Calculated properties

We ran BEEF-vdW on a neutral Ti vacancy in Ti2VSi6 (C222) (36-atom cell) and found that its electronic density of states near the Fermi level (within about 0.4 eV) is 0.410 states/eV per atom.
When hexagonal nickel dioxide (P63mc, No. 186) is calculated with r2SCAN+rVV10, the hole effective mass (harmonic mean over directions) is 3.834 m_0.
We ran DFT (PBEsol) on an orthorhombic Sr2Sn2Bi(110) slab (Cmmm, No. 65) (slab thickness = 8.7 Å) and found that its work function is 3.15 eV.
As measured, undoped GeI2 (P-3m1) has a band gap of 2.59 eV (optical measurement). We ran DFT-LDA on tellurium incorporated on the iodine sublattice (TeI) (site 2 of 3) in rhombohedral germanium diiodide (R-3m, No. 166) (4.17% Te-doped) (remark: doubtful: the moment doesn't fit the electron count, so bands are partly filled on this k-mesh) and found that its computed largest eigenvalue gap in the neighborhood of the Fermi level is 1.559 eV and its computed energy separation between the highest filled and lowest empty states is 0.000 eV.